## FeCd₁₃ intermetallic [C2/m, no. 12], +3% uniaxial strain along [010], other dimensions held
PBEsol results
density of states N(E) averaged over approximately EF ± 0.4 eV: 0.409 states/eV per atom
spin polarisation of the electronic states near the Fermi level: -21.29 %
maximum local spin moment: 2.271 μ_B
uniaxial stress (+ tensile, − compressive): 1.732 GPa

## orthorhombic NiGe [Pnma]
PBE results
density of states N(E) averaged over approximately EF ± 0.4 eV: 0.338 states/eV per atom

## AuAg₈In₂Sb (gold silver indium antimonide) [Amm2, no. 38], -0.8% biaxial strain in the (001) plane
PBE results
density of states N(E) averaged over approximately EF ± 0.4 eV: 0.314 states/eV per atom
strain energy: 0.607 meV/atom
mean biaxial stress (tension positive): -0.713 GPa

## CuAl2-type chromium diantimonide, spins alternating (110) planes
revTPSS results
density of states N(E) averaged over approximately EF ± 0.4 eV: 0.608 states/eV per atom
maximum local spin moment: 2.505 μ_B
expt.: CrSb2 (marcasite, Pnnm): ordered moment 1.94 μB (for Cr, neutron diffraction)

## NbV₃O₈ (niobium vanadium oxide) [Cmmm, no. 65], +2.25% shear strain between [001] and [100]
SCAN results
density of states N(E) averaged over approximately EF ± 0.4 eV: 0.338 states/eV per atom
spin polarisation of the electronic states near the Fermi level: 99.92 %
maximum local spin moment: 1.355 μ_B
strain energy: 0.519 meV/atom
σ_shear: 1.568 GPa

## VTa₂C₃ (vanadium tantalum carbide) [P3̄m1, no. 164], on the lattice of HfTa2C3
WC+SOC results
density of states N(E) averaged over approximately EF ± 0.4 eV: 0.469 states/eV per atom

## VNbO4 [Pc], +1.6% biaxial strain in the (001) plane, other dimensions held
r2SCAN results
density of states N(E) averaged over approximately EF ± 0.4 eV: 0.227 states/eV per atom
spin polarisation of the electronic states near the Fermi level: 93.36 %
maximum local spin moment: 1.753 μ_B

## ZrTa₂Nb₃N₆ (zirconium tantalum niobium nitride) [Cm, no. 8], +0.75% uniaxial strain along [001]
PBEsol results
density of states N(E) averaged over approximately EF ± 0.4 eV: 0.276 states/eV per atom
strain energy: 0.926 meV/atom
uniaxial stress (+ tensile, − compressive): 3.641 GPa

## LiAg₃Ir₂O₆ (lithium silver iridium oxide) [C2/m, no. 12], -1% uniaxial strain along [010]
PBEsol results
density of states N(E) averaged over approximately EF ± 0.4 eV: 0.483 states/eV per atom
spin polarisation of the electronic states near the Fermi level: -39.56 %
maximum local spin moment: 0.618 μ_B

## Th₂Sb₂TeSe [P2₁/m, no. 11], at 3 GPa
r²SCAN+rVV10 results
density of states N(E) averaged over approximately EF ± 0.4 eV: 0.453 states/eV per atom

## Nb₆CN₂ [P3̄1m, no. 162], P-31m order with 67% unlike pairs
LDA results
density of states N(E) averaged over approximately EF ± 0.4 eV: 0.374 states/eV per atom

## NbTi3O8 [C222], +1% biaxial strain in the (001) plane
PBEsol results
remark: doubtful
density of states N(E) averaged over approximately EF ± 0.4 eV: 0.359 states/eV per atom